Calculations on MoTiNbS$_{6}$ (P3m1, trigonal) with rVV10 yield an E$_{f}$ of -1.13 eV/atom.
With PBEsol+SOC, we obtain for AuRuMn$_{2}$Sb$_{2}$ (P-4m2, tetragonal) a total magnetic moment per atom of 1.18 μB per atom.
Calculations on SnPt$_{2}$U (P6$_{3}$/mmc, hexagonal) ((0001)-plane biaxial strain: +0.8%) with WC yield a DOS within ~0.2 eV of E$_{F}$ of 1.600 states/eV per atom, a spin polarization near E$_{F}$ of 44.50 % and a highest spin magnetic moment among all atomic sites of 1.224 μ_B.
Calculations on Ni$_{2}$CoPt$_{12}$ (I4/m, tetragonal) with LDA yield a total magnetic moment per atom of 0.29 μB per atom.
With PBEsol, we obtain for ordered Al$_{0.5}$Ga$_{0.5}$Te (P4/nmm, tetragonal) (under biaxial strain of -1.5% in the (001) plane, other dimensions fixed) a ΔE vs. the undeformed cell of 5.644 meV atom⁻¹ and an avg. in-plane stress (+ = tension) of -2.484 GPa.
Calculations on ω-Ti with HSE06 yield an atomic volume of 16.8 Å^3/atom. As measured, Ti (P63/mmc) has a volume of 17.66 Å³/atom (diffraction).
Calculations on TiMoRu2 (P4/mmm) with PET-MAD-S 1.6 (machine-learned potential) (remark: without LO-TO splitting) yield a highest phonon wavenumber at q = 0 (without LO–TO splitting) of 286 cm-1.
Calculations on RhCo3Ni2Pt6 (I4/mmm) with PBEsol yield a B$_{0}$ of 257 GPa.
With rev-vdW-DF2, we obtain for P8Se11O (P1) a calculated VBM–CBM gap of 1.56 eV.
Calculations on Ba4PtAg (C2/m) with r²SCAN+rVV10 yield an E$_{f}$ of -0.38 eV/atom.
Calculations on Bi$_{2}$SnCd (Fm-3m, cubic) (at a pressure of 3 GPa) with r²SCAN yield a cell parameter a of 7.582 Å, a density ρ of 9.890 g/cm^3, a mean NN distance of 3.283 Å, a shortest center-to-vertex distance in the Bi coordination polyhedron of 3.283 Å, a longest Bi–X distance (X = first-shell neighbor) of 3.283 Å and a volume strain ε$_{V}$ of -5.060 %.
Calculations on AgNi$_{4}$Ca$_{2}$Sb$_{3}$ (P-4m2, tetragonal) with LDA yield a DOS within ~0.2 eV of E$_{F}$ of 0.548 states/eV per atom.
With PET-OMAD-S (machine-learned potential), we obtain for CuMo$_{3}$ (Pm-3n, cubic) an E$_{f}$ of 0.13 eV/atom.
Calculations on Pb$_{3}$SnZn$_{2}$Rh$_{8}$Fe$_{2}$ (I4/mmm, tetragonal) (+1.6% uniaxial strain parallel to [001]) with PBEsol yield a cell parameter a of 5.904 Å, a c lattice constant of 14.05 Å, a density ρ of 12.25 g/cm^3, a mean NN distance of 2.712 Å, a shortest center-to-vertex distance in the Pb coordination polyhedron of 2.734 Å and a longest Pb–X distance (X = first-shell neighbor) of 2.952 Å.
With AM05, we obtain for TiAu4 (I4/m) (+3% uniaxial strain along [110]) a DOS within ~0.2 eV of E$_{F}$ of 0.604 states/eV per atom.
Calculations on CoMoW$_{2}$ (R-3m, rhombohedral) with HSE06 (remark: doubtful: it includes the strain energy of another functional's geometry) yield an E$_{f}$ of 0.46 eV/atom.
Calculations on V$_{2}$W$_{2}$Se$_{3}$Te$_{5}$ (P3m1, trigonal) with HSEsol yield a highest spin magnetic moment among all atomic sites of 1.353 μ_B.
With PBEsol, we obtain for TaLaSr$_{2}$O$_{6}$ (R-3, rhombohedral) a m$_{e}$* of 0.67 m_0.
With PBEsol, we obtain for δ-TaN (Fm-3m) a DOS within ~0.2 eV of E$_{F}$ of 0.408 states/eV per atom and a mean magnitude of the group velocity on the Fermi surface of 9.952 10⁵ m/s.
Calculations on BaGe2 (P-3m1) with WC yield an atomic volume of 27.6 Å^3/atom. As measured, BaGe2 (I41/amd) has a volume of 27.76 Å³/atom (diffraction).
With LDA, we obtain for SnBr$_{2}$O$_{3}$S$_{2}$ (P3$_{1}$21, trigonal) a calculated VBM–CBM gap of 0.19 eV.
With AM05, we obtain for ZnMgGeO$_{4}$ (Cm, monoclinic) a m$_{e}$* of 0.28 m_0.
Calculations on Al$_{3}$Ga$_{4}$As$_{7}$ (R3, rhombohedral) with B3LYP (remark: doubtful: the result may owe much to the strain of another method's geometry) yield a calculated minimum vertical band gap of 2.262 eV.
Calculations on RhV$_{4}$Nb (F-43m, cubic) with PET-OMat-S (machine-learned potential) yield an E$_{f}$ of -0.04 eV/atom.
With LDA, we obtain for GaFe$_{9}$Sc$_{2}$ (P4/mmm, tetragonal) a DOS within ~0.4 eV of E$_{F}$ of 1.184 states/eV per atom, a spin polarization near E$_{F}$ of -34.49 % and a highest spin magnetic moment among all atomic sites of 2.152 μ_B.
Calculations on Nb$_{9}$Hf (P4/mmm, tetragonal) with PBEsol yield a DOS within ~0.2 eV of E$_{F}$ of 1.545 states/eV per atom.
Calculations on ScNb3Co8 (R3m) with MACE-MPA-0 (machine-learned potential) (remark: without LO-TO splitting) yield a highest phonon wavenumber at q = 0 (without LO–TO splitting) of 302 cm-1.
With LDA+U, we obtain for HgMg$_{2}$Se$_{2}$Te (Cm, monoclinic) a calculated VBM–CBM gap of 0.98 eV.
With PBEsol, we obtain for SnAg$_{2}$La$_{5}$ (I4/mcm, tetragonal) a B$_{0}$ of 45 GPa.
Calculations on VCu$_{2}$AgSe$_{4}$ (P-42m, tetragonal) with TASK yield a calculated minimum vertical band gap of 1.337 eV.
Calculations on Cr$_{3}$Mo$_{2}$C$_{2}$ (C2/m, monoclinic) (+2.4% uniaxial strain parallel to [100]) with AM05 yield a calculated VBM–CBM gap of 0.00 eV.
With HSE06, we obtain for PbZnO$_{3}$ (R32, rhombohedral) (ordered, space group R32, 57% unlike pairs) a calculated VBM–CBM gap of 1.31 eV.